Mn$_2$ReFeB$_4$ (Pm) | DFT (PBEsol) | theoretical band gap: 0.00 eV
ordered AuIn$_{0.5}$Ga$_{0.5}$Te$_2$ (I$\bar{4}$2m) | HISS | theoretical band gap: 0.26 eV
GaBNP (P3m1), external pressure of 4 GPa | hybrid DFT (HSE06) | theoretical band gap: 1.54 eV
GeSi$_5$C$_6$ (P3m1) | GW (G0W0 from r2SCAN) | theoretical band gap: 2.67 eV
CoNiB$_2$ (Amm2), external pressure of 4 GPa | HSE12s | theoretical band gap: 0.00 eV
Al$_6$NP$_4$As (P3m1) | DFT (r2SCAN) | theoretical band gap: 0.72 eV
Ag$_4$Al$_3$ (Immm), (001) in-plane biaxial strain of +1% | HISS | theoretical band gap: 0.00 eV
CoPd3 (P4/mmm), +2% biaxial strain in the (001) plane, other dimensions held | DFT (r2SCAN) | theoretical band gap: 0.00 eV
MgZn$_2$S$_3$ (P3m1), (0001) in-plane biaxial strain of +1% | WC | theoretical band gap: 2.11 eV
BaGeN$_2$ (P4/nmm) | MS1 | theoretical band gap: 0.00 eV
fluorite thorium dioxide, external pressure of 9 GPa | DD-RSH-CAM | theoretical band gap: 7.25 eV; vs expt.: ThO2 (Fm-3m) at ambient pressure: band gap 5.75 eV
ordered SrSe$_{0.5}$Te$_{0.5}$ (P4/mmm) | hybrid DFT (HSE06) | theoretical band gap: 2.70 eV
Ta$_3$Mg (P4/mmm) | WC | theoretical band gap: 0.00 eV
magnesium cyanamide (MgCN$_2$) (P6$_3$/mmc), +4.5% [1$\bar{1}$00]/[0001] shear strain | hybrid DFT (HSE06) | theoretical band gap: 5.02 eV
C (Fd-3m), +3% shear strain between [110] and [001] | DD-r2SCANH | theoretical band gap: 5.46 eV; vs expt.: unstrained C (diamond, Fd-3m): band gap 5.45 eV
Sr$_2$Bi$_2$O$_7$ (Imma), +1% (010) biaxial strain, out-of-plane dimension fixed | DFT (LDA) | theoretical band gap: 0.36 eV
ScAl$_2$N$_3$ (I$\bar{4}$m2), external pressure of 5 GPa | hybrid DFT (HSE06) | theoretical band gap: 3.63 eV
Ca2PdSi (Amm2) | hybrid DFT (HSE06) | theoretical band gap: 0.00 eV
ordered SnS0.25Se0.25Te0.5 (Pmm2), on the lattice of Pb4SSeTe2 | hybrid DFT (HSE06) | theoretical band gap: 0.23 eV
In2MnZnF6 (Fm-3m) | hybrid DFT (HSE06) | theoretical band gap: 3.76 eV
Hf$_3$Zn$_2$In (P4/mmm) | r2SCAN-L | theoretical band gap: 0.00 eV
palladium diantimonide (PdSb$_2$) (Fm$\bar{3}$m) | DFT (r2SCAN) | theoretical band gap: 0.00 eV; vs expt.: PdSb2 (Pa-3): band gap 0 eV (a metal, no gap)
scandium vanadate (ScVO$_4$) (Cmcm) | HSEsol | theoretical band gap: 4.53 eV; vs expt.: ScVO4 (I41/amd): optical gap 3.49 eV (77 K, lowest band of the luminescence excitation spectrum)
ordered NaMgP$_{0.5}$Sb$_{0.5}$ (P4mm) | WC | theoretical band gap: 0.83 eV
Na$_3$Ba$_2$CaP$_2$Sb (Amm2) | hybrid DFT (HSE06) | theoretical band gap: 1.59 eV
AuCoP (P4/nmm), same cell size and shape as RhCoP | hybrid DFT (HSE06) | theoretical band gap: 0.00 eV
BiSb$_3$P$_4$S$_4$ (P1) | HSE06+D3(BJ) | theoretical band gap: 1.44 eV
InBiTe$_2$ (R$\bar{3}$m) | GAM (remark: doubtful: the gap is so narrow that the bands may be crossed or inverted) | theoretical band gap: 0.14 eV
GaInB$_3$As$_5$ (Cm) | AM05 | theoretical band gap: 0.23 eV
In$_3$Al$_2$GaN$_6$ (C2/m) | HISS | theoretical band gap: 3.38 eV
Hf$_6$N$_2$O (P$\bar{3}$1m), external pressure of 7.5 GPa | HISS | theoretical band gap: 0.00 eV
In$_2$NSb (Pmc2$_1$) | r2SCAN-L | theoretical band gap: 0.00 eV